First-principles data

Crystal; Space group; System; Theory; Remark; Result; expt.
rhombohedral Pb₂CdSnTe₄; R-3m; -; MACE-MPA-0 (machine-learned potential); -; lowest optical phonon frequency at Γ (imaginary shown as negative) 29.76 cm-1; -
orthorhombic LaPd₂Au₂Ag; Imm2; -; r²SCAN; -; "DOS near E_F (about ±0.4 eV) 0.237 states/eV per atom; maximum phonon frequency at Γ (simulation cell) 239.1 cm-1"; -
cubic perovskite RbCaH₃; -; -; LDA; without LO-TO splitting; maximum zone-center phonon frequency (no LO-TO splitting) 1213 cm-1; -
orthorhombic SrZrSi₂O₇; Cmcm; -; r²SCAN; -; E_form -3.28 eV per atom; -
rhombohedral CdMn₂SnO₆; R3; using the ZnMn₂SnO₆ cell parameters; PBEsol; -; magnetic moment per atom 0.80 Bohr magnetons per atom; -
hexagonal AlHfZn₄; P6/mmm; -; rev-vdW-DF2; -; DOS near E_F (about ±0.2 eV) 0.266 states/eV per atom; -
hexagonal WVRh₆; P-6m2; -; MACE-MPA-0 (machine-learned potential); -; "elastic tensor component C44 105.8 GPa; isotropic Poisson ratio (VRH) 0.301; speed of sound (longitudinal, polycrystalline) 6.147 km/s; transverse elastic wave velocity in the polycrystal 3.283 km/s; Debye temperature from elastic wave velocities 451.5 K"; -
rhombohedral GaS; R3m; ε_biax = +3% in the (0001) plane; rev-vdW-DF2; -; cell volume per atom 22.6 Å^3/atom; unstrained GaS (P63/mmc): volume 21.57 Å³/atom (diffraction)
tetragonal CuInSiTe₄; I-4; -; HSE06; -; E_form -0.29 eV per atom; -
Mo3S3Se2Te; P3m1; -; vdW-DF3-opt2; -; calculated E_g 0.00 eV; -
trigonal Pd₉InSb₂; P-3m1; shear strain of +2.25% between the [0001] and [1-100] directions; SevenNet-0 (machine-learned potential); -; lowest optical phonon frequency at Γ (imaginary shown as negative) 24.39 cm-1; -
rhombohedral PbSnSSe; R-3m; -; SCAN0; -; calculated E_g 0.84 eV; -
monoclinic CaMgC₂N₄; P2/m; -; HSE06+BSE; -; "ground-state direct-exciton binding energy 0.972 eV; refractive index at 589 nm including excitonic effects 1.917"; -
MgTl2SiSe4; I-42m; +2% biaxial strain in the (001) plane; HSE06; -; "lattice parameter along the a axis 8.313 Å; cell length c 6.524 Å; crystal density 5.725 g/cm3; average nearest-neighbor distance 2.575 Å; d_min(Se–first shell) 2.294 Å; longest Se–X distance (X = first-shell neighbor) 2.294 Å"; -
BaSr2Pb3S6; C2/m; -; PBEsol; -; "transverse elastic wave velocity in the polycrystal 2.271 km/s; Debye temperature from elastic wave velocities 250.4 K"; -
trigonal Pd₂In₃; P-3m1; uniaxial [0001] strain of +2.4%; MACE-MPA-0 (machine-learned potential); -; lowest optical phonon frequency at Γ (imaginary shown as negative) 78.72 cm-1; -
trigonal Mg₆S₅Se; P-3m1; -; MACE-MPA-0 (machine-learned potential); -; "elastic tensor component C44 45.18 GPa; isotropic Poisson ratio (VRH) 0.233; speed of sound (longitudinal, polycrystalline) 6.802 km/s; transverse elastic wave velocity in the polycrystal 4.015 km/s; Debye temperature from elastic wave velocities 503.2 K"; -
rhombohedral Mo₂AuC; R-3m; -; HSE06; -; calculated E_g 0.00 eV; -
cubic BaSrZnSeO₆; F-43m; -; MACE-MPA-0+D3(BJ) (machine-learned potential); -; Debye temperature from elastic wave velocities 470.7 K; -
TiIrGe; P-6m2; +0.75% uniaxial strain along [0001]; optB88-vdW; -; cell volume per atom 15.4 Å^3/atom; -
orthorhombic KAu₂PSe₄; I222; P = 3 GPa; evGW0@r2SCAN; -; calculated E_g (direct) 1.487 eV; -
hexagonal KBeSb; P-6m2; -; HSE06; -; cell volume per atom 27.8 Å^3/atom; -
rhombohedral InVO₂; R-3m; shear strain of +1.5% between the [0001] and [1-100] directions; optB88-vdW+U; -; "DOS near E_F (about ±0.2 eV) 0.095 states/eV per atom; DOS spin polarization near E_F -1.12 %; maximum local spin moment 1.881 μB"; -
orthorhombic W₃Ta₈Mo; Immm; P = 8 GPa; PBEsol; -; cell volume per atom 16.3 Å^3/atom; -